Measurements on TaB2 (P6/mmm) find a Debye temperature of 452 K (calorimetric, low temperature, acoustic modes only convention, low-temperature heat capacity). When AlB2-type TaB2 is calculated with r2SCAN+rVV10, the P-wave velocity is 6.97 km/s, the transverse sound speed c_T is 4.12 km/s and the Debye temperature is 649 K.
When 1T-PtS2 (space group P-3m1, trigonal) is calculated with r2SCANh, the highest zone-centre mode frequency (LO/TO splitting included) is 347 cm⁻¹.
When kagome CsTi3Bi5 is calculated with HSEsol, the mean atomic volume is 30.0 Å³/atom.
In experiments on Ca3Al2Si3O12 (Ia-3d), the bulk modulus is 169.1 GPa (grossular). When Ca3Al2Si3O12 (space group Ia-3d, cubic) is calculated with r2SCAN, the B_0 is 172 GPa.
As measured, PbVO2(SeO3)F (Pbca) has a = 8.147, b = 13.026, c = 9.812 Å (293 K, diffraction, on the paper's own axes). When PbVO2(SeO3)F (space group Pbca, orthorhombic) is calculated with vdW-DF3-opt2, the a is 8.145 Å, the length of lattice vector b is 12.936 Å and the unit cell dimension c is 9.820 Å.
Experimentally, BeSe (F-43m) has a cohesive energy of 725 kJ/mol (heats of formation). When B3 BeSe is calculated with r2SCAN, the atomisation energy per atom is 4.10 eV atom⁻¹.
Experimentally, FeSi2 (Cmce) has a = 9.877, b = 7.814, c = 7.83 Å (beta, orthorhombic, Cmce setting, powder XRD, on the paper's own axes). We ran BEEF-vdW on FeSi2 (space group Cmce, orthorhombic) and found that its a is 9.853 Å, its length of lattice vector b is 7.764 Å and its unit cell dimension c is 7.812 Å.
As measured, MnSe2 (Pa-3) has an ordered moment of 5 μB (cubic, for Mn, 4.2 K). We ran r2SCANh on pyrite-type MnSe2 and found that its site-resolved spin magnetic moment of Mn is 4.46 μB.
In the lab, Li3N (P6/mmm) shows a formation enthalpy of -164.6 kJ/mol (298 K). When Li3N (space group P6/mmm, hexagonal) is calculated with PBE, the heat of formation is -0.38 eV atom⁻¹.
As measured, Ba3Zr2S7 (P42/mnm) has a band gap of 1.28 eV (single crystal, 295 K, photoluminescence peak). We ran HSE06 with spin-orbit coupling on Ruddlesden-Popper Ba3Zr2S7 (space group P4_2/mnm, tetragonal) (at the r2SCAN+rVV10 geometry) and found that its calculated smallest direct band-gap energy E_g,dir is 1.65 eV.
Experiment gives LaS (Fm-3m) a = 5.85 Å. We ran revPBE on rocksalt LaS (space group Fm-3m, cubic) and found that its a is 5.916 Å.
We ran PBE0 on wolframite NiWO4 and found that its electronic dielectric constant is 4.83.
As measured, VCl3 (R-3) has a formation enthalpy of -561 kJ/mol (298 K). We ran r2SCAN on VCl3 (space group R-3) and found that its heat of formation is -1.64 eV atom⁻¹.
When Ba5Ta4O15 (space group P-3m1, trigonal) (based on the r2SCAN crystal structure) is calculated with G0W0 from HSE06, the calculated smallest direct band-gap energy E_g,dir is 5.40 eV.
Experimentally, MgI2 (P-3m1) has a volume of 34.18 Å³/atom (150 K, diffraction). When CdI2-type MgI2 (space group P-3m1) is calculated with optB88-vdW, the mean atomic volume is 34.7 Å³/atom.
Measurements on Co3Sn2S2 (R-3m) find a volume of 15.54 Å³/atom (diffraction). We ran r2SCAN+D3 on Co3Sn2S2 (space group R-3m, rhombohedral) and found that its mean atomic volume is 15.1 Å³/atom.